With DFT (LDA), we obtain for Co₂BaAsPO₈ (R3) (biaxially strained by -3% in the (0001) plane, cell otherwise fixed) a maximum spin magnetic moment on a single atom of 2.539 Bohr magnetons.
With DFT-PBEsol, we obtain for Ni₂BaN₂O₈ (R3̄) a maximum spin magnetic moment on a single atom of 1.451 Bohr magnetons.
Calculations on Ni₁₃LaGd₂C₂ (P6/mmm) with PBE+U yield a maximum spin magnetic moment on a single atom of 6.930 Bohr magnetons.
With PBE+U, we obtain for FeSr₂Sb₂O₈ (C2/m) a maximum spin magnetic moment on a single atom of 3.750 Bohr magnetons.
Calculations on K2TlFeF6 (Fm-3m) with PBE+U yield a maximum spin magnetic moment on a single atom of 4.400 Bohr magnetons.
With DFT-PBE, we obtain for NiTbSb (F4̄3m) (at the lattice parameters of ScNiSb) a maximum spin magnetic moment on a single atom of 5.808 Bohr magnetons.
In the lab, Mn (α (A12), I-43m) shows an ordered moment of 0.5 μB (for Mn, 24g1 site). Calculations on Mn (Im-3m) with DFT-r2SCAN (remark: not the ground state) yield a maximum spin magnetic moment on a single atom of 1.117 Bohr magnetons.
With DFT-HSE06, we obtain for TiCoPr₂O₆ (Fm3̄m) (remark: doubtful: the run may have ended in a false, metastable or unconverged electronic or spin state) a maximum spin magnetic moment on a single atom of 2.213 Bohr magnetons.
With PBE+U, we obtain for NaCrO2 (C2/m) (+3% biaxial strain in the (001) plane) a maximum spin magnetic moment on a single atom of 2.845 Bohr magnetons.
With DFT-r2SCAN, we obtain for trirutile CrLi₂F₆ (P4₂/mnm) a maximum spin magnetic moment on a single atom of 1.980 Bohr magnetons.
With DFT-r2SCAN, we obtain for SrCr3Mn4O12 (Im-3) a maximum spin magnetic moment on a single atom of 3.580 Bohr magnetons.
Experiment gives unstrained Fe4Sr4O11 (orthorhombic oxygen-vacancy-ordered perovskite, Cmmm) an ordered moment of 3.55 μB (powder, for Fe, neutron diffraction). With DFT-HSE06, we obtain for Fe₄Sr₄O₁₁ (Cmmm) (-3% axial strain in the [001] direction) a maximum spin magnetic moment on a single atom of 4.125 Bohr magnetons.